Computed values

At the r²SCANh level, Zn12Ge5SiO24 (P1) shows a theoretical smallest direct band-gap energy Eg,dir of 3.83 eV, a theoretical energy gap including spin-orbit interaction of 3.83 eV, a ρ of 4.73 g/cm^3 and a decomposition energy ΔEd (compound minus competing phases) of 5 meV per atom.

At the r²SCAN+rVV10 level, PbTeO3 (P41) shows a theoretical smallest direct band-gap energy Eg,dir of 3.36 eV.

According to HSE, CrSI (Pmmn) has a theoretical smallest direct band-gap energy Eg,dir of 1.59 eV.

At the HSE level, TiSr4N4 (P-1) shows a theoretical smallest direct band-gap energy Eg,dir of 2.13 eV and a theoretical energy gap including spin-orbit interaction of 1.94 eV.

According to HSE, cubic BAs (F-43m) has a theoretical smallest direct band-gap energy Eg,dir of 4.11 eV and a theoretical energy gap including spin-orbit interaction of 1.76 eV. When it is measured, the smallest direct gap is 4.12 eV (298 K, ellipsometry) and the band gap is 1.83 eV (zincblende, single crystal, UV-Vis transmission).

At the HSE level, BeNa6O4 (P63mc) shows a theoretical smallest direct band-gap energy Eg,dir of 3.68 eV.

According to HSE, Zn2HgSe3 (Cc) has a theoretical smallest direct band-gap energy Eg,dir of 1.43 eV.

At the HSE level, KI (Fm-3m) shows a theoretical smallest direct band-gap energy Eg,dir of 4.94 eV and a theoretical energy gap including spin-orbit interaction of 4.59 eV. Experiment gives KI (Fm-3m) a band gap of 6.2 eV (B1 (NaCl-type)) and a band gap of 6.34 eV (rock salt, mostly low-temperature values).